HfTiO₄ (hafnium titanate) (Pnc2, No. 30), biaxially strained by +2.4% in the (001) plane
functional: MACE-MPA-0 (machine-learned potential)
mean atomic volume: 11.8 Å3/atom

RbNiPbO4 (Pnma)
functional: PBE+U
mean atomic volume: 17.7 Å3/atom

Ru₂TiTa (P4/mmm, No. 123), biaxially strained by +3% in the (100) plane
functional: MACE-MPA-0 (machine-learned potential)
mean atomic volume: 15.7 Å3/atom

Pt2Ge (P63/mmc)
functional: DFT-PBEsol
mean atomic volume: 15.4 Å3/atom

Mo₅Ta₃ (Pmmm, No. 47)
functional: DFT-PBEsol
mean atomic volume: 16.1 Å3/atom

Fe₄LaP₁₂ (Im-3, No. 204)
functional: PET-OMat-S (machine-learned potential)
mean atomic volume: 14.1 Å3/atom
measured: volume = 14.13 Å³/atom (diffraction)

Al₂RhRu (Pm, No. 6)
functional: DFT-PBEsol
mean atomic volume: 13.1 Å3/atom

LiKBr2 (P4/mmm)
functional: DFT-PBE
mean atomic volume: 27.4 Å3/atom

Ga₄PAs₂Sb (P3m1, No. 156)
functional: DFT-PBEsol
mean atomic volume: 23.4 Å3/atom

TaVN (P3m1)
functional: revPBE
mean atomic volume: 12.4 Å3/atom

AgAlTe₂ (silver aluminum telluride) (I-42d, No. 122), biaxially strained by -0.8% in the (001) plane
functional: PET-OMat-S (machine-learned potential)
mean atomic volume: 31.3 Å3/atom
measured: unstrained AgAlTe2 (I-42d): volume = 29.31 Å³/atom (diffraction)

4H-silicon carbide, biaxially strained by +1.6% in the (11-20) plane
functional: PET-OMAD-S (machine-learned potential)
mean atomic volume: 10.6 Å3/atom
measured: unstrained SiC (24-layer polytype, R3m): volume = 10.37 Å³/atom (diffraction)

C40 chromium disilicide (P6₂22, No. 180), at 3 gigapascals
functional: DFT (r2SCAN)
mean atomic volume: 11.4 Å3/atom
measured: CrSi2 (P6422) at ambient pressure: volume = 12.02 Å³/atom (diffraction)

Al₂Ga₃PAs₄ (R3m, No. 160)
functional: DFT-PBE
mean atomic volume: 23.1 Å3/atom

PbZrBa₂O₆ (P4/mmm, No. 123)
functional: SevenNet-0 (machine-learned potential)
mean atomic volume: 15.9 Å3/atom

In₂PAs (P-4m2, No. 115), uniaxial [001] strain of +0.75%
functional: DFT (LDA)
mean atomic volume: 26.5 Å3/atom

rock-salt tin telluride, biaxially strained by +2% in the (001) plane
functional: DFT (LDA)
mean atomic volume: 31.6 Å3/atom
measured: unstrained SnTe (Fm-3m): volume = 31.55 Å³/atom (diffraction)

ε-SnAg₃ (Pmmn, No. 59), biaxially strained by +1.6% in the (001) plane
functional: DFT-PBEsol
mean atomic volume: 18.5 Å3/atom
measured: unstrained SnAg3 (Pmmn): volume = 18.49 Å³/atom (diffraction)

In₂SbAs (Pmm2, No. 25)
functional: PET-OMAD-S+D3(BJ) (machine-learned potential)
mean atomic volume: 30.3 Å3/atom

Hg2Mn3O8 (C2/m)
functional: WC
mean atomic volume: 11.4 Å3/atom

AlFeLa₂O₆ (Fm-3m, No. 225)
functional: MACE-MPA-0 (machine-learned potential)
mean atomic volume: 11.6 Å3/atom

Al₇YN₈ (P4/mmm, No. 123), at 3 gigapascals
functional: DFT-PBEsol
mean atomic volume: 9.2 Å3/atom

WSTe (R3m, No. 160)
functional: DFT (LDA)
mean atomic volume: 20.1 Å3/atom

hexagonal barium iodide
functional: DFT-PBEsol
mean atomic volume: 40.0 Å3/atom
measured: BaI2 (Pnma): volume = 42.18 Å³/atom (diffraction)

SnSi₃C₂Ge₂ (P3m1, No. 156)
functional: DFT (LDA)
mean atomic volume: 16.7 Å3/atom

anti-K2NiF4-type Sr₄P₂O, biaxially strained by +1.5% in the (001) plane
functional: PBE+D3
mean atomic volume: 27.1 Å3/atom

CsMgI₃ (cesium magnesium iodide) (P6₃/mmc, No. 194)
functional: DFT-PBEsol
mean atomic volume: 38.4 Å3/atom

ZrHf₃S₇Se (Cm, No. 8), uniaxial [010] strain of +2.4%
functional: PBE+D3(BJ)
mean atomic volume: 22.3 Å3/atom

fluorite-type magnesium fluoride, at 8 gigapascals
functional: DFT (r2SCAN)
mean atomic volume: 9.4 Å3/atom
measured: MgF2 (P42/mnm) at ambient pressure: volume = 10.73 Å³/atom (diffraction)

ZnCd₃Mg₂Te₆ (C222, No. 21), uniaxial [100] strain of -0.5%
functional: DFT-PBE
mean atomic volume: 34.4 Å3/atom

Fe2Co5Ni (P4/mmm), -1% uniaxial strain along [001]
functional: DFT-PBEsol
mean atomic volume: 10.5 Å3/atom

Ga5AlP3As3 (Pmm2), -2% uniaxial strain along [001]
functional: DFT-PBEsol
mean atomic volume: 21.2 Å3/atom